First-principles data

r2SCAN gives L12 AuTi3 an average volume per atom of 16.7 Å³ per atom. Measurements on it find a volume of 17.83 Å³/atom (diffraction).
PBEsol predicts that VMoN2 (P-6m2) has an average volume per atom of 9.1 Å³ per atom.
PBEsol predicts that ordered SnCd0.5Zn0.5O2 (P4/mmm) has an average volume per atom of 13.8 Å³ per atom.
PBEsol gives rock-salt GeC an average volume per atom of 10.2 Å³ per atom.
MACE-MPA-0+D3(BJ) (machine-learned potential) gives CuSbPI (P3m1) an average volume per atom of 23.2 Å³ per atom.
LDA predicts that Li5ZrNAs2 (P4/mmm) has an average volume per atom of 14.5 Å³ per atom.
PBE+U predicts that Li2La2Mn3O10 (I4/mmm) has an average volume per atom of 11.2 Å³ per atom.
EAM (force field) predicts that Fe2Pt3Ni3 (P4mm) (+1% biaxial strain in the (001) plane) has an average volume per atom of 12.2 Å³ per atom.
MACE-MPA-0 (machine-learned potential) gives AlNb4VN6 (P3m1) an average volume per atom of 10.2 Å³ per atom.
optB88-vdW gives Cu6SnGe (Pmm2) an average volume per atom of 14.4 Å³ per atom.
PW91 gives TaNbCN (P-6) ((11-20) biaxial strain, ε = +1.5%) an average volume per atom of 12.3 Å³ per atom.
SevenNet-0 (machine-learned potential) gives CoNi2Si6 (I4/mmm) an average volume per atom of 13.2 Å³ per atom.